crystal & space group & case & lab value & theory & remark & result \\
\hline
hexagonal lithium peroxide & - & (11-20)-plane biaxial strain: +1.5% & - & PBEsol & - & out-of-plane strain ε⊥ for the (11-20) orientation -0.631 % \\
indium aluminum phosphide (In2AlP3) & I-4m2, no. 119 & - & - & PET-OMat-S (machine-learned potential) & - & isotropic average of the lattice thermal conductivity tensor at room temperature 29.61 W/m-K; κph(300 K) perpendicular to the c axis 32.90 W/m-K; average κL at room temperature (isotopically pure) 29.68 W/m-K \\
wurtzite GaN & P63mc & - & formation enthalpy -37.7 kcal/mol (standard heat of formation extracted from N2 equilibrium pressure curve, equilibrium N2 pressure) & SevenNet-0 (machine-learned potential) & - & formation energy from the elements -0.51 eV/atom \\
rock-salt HfC & Fm-3m & -3% uniaxial strain along [001] & - & PBE & - & electronic DOS in a window of about ±0.2 eV centered on the Fermi energy 0.137 states/eV per atom; polarization-averaged intraband plasma energy 3.542 eV; bare in-plane plasma frequency ωp,ab 3.539 eV; unscreened plasma frequency along c 3.550 eV; ρ0λ averaged over transport directions 28.25 10⁻¹⁶ Ω m²; ρλ figure of merit for basal-plane transport 28.36 10⁻¹⁶ Ω m² \\
ordered Mg0.5Zn0.5O & R-3m, no. 166 & ε_[1-100] = +0.8%, uniaxial & Mg0.5Zn0.5O (alloy, P63mc): band gap 4.5 eV (film) & LDA & - & calculated energy band gap 2.88 eV \\
vacancy-ordered double perovskite cesium chloroplatinate & - & - & volume 29.41 Å³/atom (diffraction) & r2SCAN & - & V/N 30.5 A^3/atom \\
Rb & Im-3m & - & plasma energy 3.65 eV (from optical plasma edge, core polarisation neglected) & LDA & - & electronic DOS in a window of about ±0.2 eV centered on the Fermi energy 0.812 states/eV per atom; average band velocity magnitude at EF 7.315 10⁵ m/s; polarization-averaged intraband plasma energy 4.279 eV; ρ0λ averaged over transport directions 20.75 10⁻¹⁶ Ω m² \\
ordered In0.5Ga0.5N & I-42d, no. 122 & - & - & PBEsol & - & compression modulus 159 GPa \\
zirconium vanadium carbide (ZrVC2) & P4/mmm, no. 123 & - & - & r2SCAN & - & Debye temperature from elastic constants 797.0 K \\
Si2GeC & P-4m2, no. 115 & - & - & PET-OMAD-S (machine-learned potential) & doubtful: the cell and its end members may not have kept one structure & ΔE_mix vs. F-43m SiC and F-43m SiGe 369.3 meV per atom \\
antifluorite sodium oxide & - & 7.5 GPa & - & PBEsol & - & isotropic shear modulus μ (Hill approximation) 39.51 GPa; modulus of elasticity (Hill average) 101.7 GPa; elastic stiffness constant C11 142.3 GPa; elastic stiffness constant C12 48.53 GPa; elastic stiffness constant C44 35.24 GPa \\
FeSeS & P2/m, no. 10 & m/n superlattice, m = 1, n = 1 & - & PBE & - & hole effective mass (harmonic mean over directions) 0.791 m_0 \\
wurtzite ZnO & P63mc & +0.75% uniaxial strain along [0001] & unstrained ZnO (P63mc): highest zone-centre phonon 551.7 cm⁻¹ (single crystal, 10 K, inelastic neutron scattering) & WC & without LO-TO splitting & highest Γ-point phonon frequency 547 1/cm \\
ordered W0.25Mo0.75 & P4/mmm, no. 123 & - & - & PBEsol & - & compression modulus 292 GPa \\
InTe & Fm-3m & - & InTe (I4/mcm): formation enthalpy -17.2 kcal/mol (298 K) & PBEsol & - & formation energy from the elements -0.29 eV/atom \\
Lu & P63/mmc & - & a = 3.505, c = 5.549 Å (hcp, 297 K), density 9.84 g/cm³ (hexagonal, 298 K) & PBEsol & - & cell parameter a 3.449 Å; c 5.358 Å; density 10.53 g cm⁻³; mean distance to the closest neighbouring atom 3.338 Å \\